Computed values

crystal	space group	case	method	result	experimental value
tungsten aluminum carbide (W4AlC3)	P63/mmc	-	r²SCAN	elastic shear modulus 190 GPa; Young's modulus 472 GPa	-
B2 O11 Sn4	P2/c	-	r²SCAN	incompressibility 173 GPa	-
terbium thorium selenide (Tb6ThSe8)	C2/m	(111) surface	r²SCAN	H adsorption energy (r2SCAN) -0.29 eV	-
yttrium zirconium vanadium oxide (YZr2VO8)	I-42m	-	the RPA on the rivals' mixture (on r2SCAN's orbitals)	ΔE_RPA relative to the competing phase mixture 61 meV/atom	-
Mg7Zn3O10	Pmmn	-	HSE06	volume per atom 9 Å³/atom	-
Heusler Co2TiAl	Fm-3m	-	r²SCAN	incompressibility 173 GPa	-
potassium tantalum oxide (K3TaO4)	Pnma	hydrogen interstitial (H(i))	the study of a defect in HSE06 (on r2SCAN+rVV10's structures)	HSE06 donor ionisation energy of interstitial hydrogen (level below EC) 1.86 eV; HSE06 acceptor ionisation energy of the defect, measured from the top of the valence band 4.01 eV; HSE06 depth of the defect's deepest level from the nearer band edge 1.86 eV	-
rhodium telluride (Rh3Te8)	R-3	(21-31) surface	r2SCAN+rVV10	surface energy σ 0.8 J/m²	-
CuMgGaSe3	Cc	-	rev-vdW-DF2	E_f -0.7 eV per atom	-
silver mercury palladium fluoride (Ag2Hg2PdF18)	P-3	(0001) surface	r2SCAN+rVV10	ionization potential (semilocal DFT) 10.57 eV; electron affinity (semilocal DFT) 9.09 eV	-
NaLi2VSi4O12	P21	-	r²SCAN	volume per atom 11 Å³/atom	-
Ag3Hg intermetallic	Amm2	-	r²SCAN	E_f 0.0 eV per atom	-
barium zirconium oxide (Ba4ZrO6)	R-3c	potassium atom occupying a barium lattice site (K(Ba))	the study of a defect (r2SCAN, along one configuration coordinate)	Huang-Rhys factor of the defect 24.3; RT width of the acceptor PL band 0.59 eV	-
H3 I1 Li2 O6	P63	-	r2SCAN+rVV10	volume per atom 9 Å³/atom	-
sodium carbide (NaC)	Immm	-	r2SCAN+rVV10	volume per atom 24 Å³/atom	NaC (I41/acd): volume = 17.13 Å³/atom (diffraction)
CuHgBe2InTe5	C2	-	HSE06	volume per atom 28 Å³/atom	-
Rh2NbIn	I4/mmm	-	revTPSS	density 10.89 g/cc; N(EF) 0.51 per eV per atom	-
thorium hafnium nitride (ThHf2N4)	Cmcm	(131) surface	r²SCAN	surface energy σ 1.5 J/m²	-
rock-salt ScP	Fm-3m	-	r2SCAN+rVV10	E_f -1.7 eV per atom	formation enthalpy = -343 kJ/mol (298 K, Knudsen effusion at 1767-2209 K)
ordered Ge0.4375Si0.5625	P1	-	r²SCAN	E_f 0.0 eV per atom	-
Ti7N8	Fm-3m	-	the RPA on formation and cohesion (on r2SCAN's orbitals)	atomisation energy per atom within the random phase approximation (RPA) 6.31 eV per atom	-
yttrium sulfide (Y3S4)	I4/mmm	(100) surface	r²SCAN	work function Φ 3.0 eV	-
Ru3Ir intermetallic	P63/mmc	-	r²SCAN	incompressibility 353 GPa	-
cerium magnesium zirconium nitride (CeMgZr3N6)	P21/m	(010) surface	r²SCAN	surface energy σ 1.5 J/m²	-